Calculations on Sb₄Ta₃Zr₃ (space group Amm2, #38) with PET-OMat-S (machine-learned potential) (remark: without LO-TO splitting) yield a highest Γ-point phonon frequency of 221 cm^-1.
Calculations on SiSn (space group Pm-3m) with GGA-PBE yield an average volume per atom of 22.1 Å³/atom.
Calculations on Cd2SSe (space group P-4m2) (-3.6% biaxial strain in the (001) plane) with Stillinger-Weber (force field) yield an average volume per atom of 25.1 Å³/atom.
With PW91, we obtain for a freestanding sheet of NiO₂ (+1.5% biaxial strain in its plane) an electron affinity of 6.93 eV.
Calculations on AgAl₄Au (space group Cccm, #66) with GGA-PBEsol yield a near-Fermi-level density of states (DOS, window half-width ≈ 0.4 eV) of 0.342 states/eV per atom.
With HSE06@PBE, we obtain for hexagonal SZn (-1% biaxial strain in the (0001) plane) a computed band gap of 3.23 eV. Experiment gives unstrained SZn (2H, P63mc) a band gap of 3.91 eV (2 K, gap at Gamma).
With GGA-PBE, we obtain for Sr2BiAsO6 (space group I4/m) a hole effective mass (harmonic mean over directions) of 1.003 m_e.
With GGA-PBEsol, we obtain for monoclinic NiP₂ (+0.8% biaxial strain in the (100) plane) an average volume per atom of 14.3 Å³/atom. When unstrained NiP2 (C2/c) is measured, the volume is 14.59 Å³/atom (diffraction).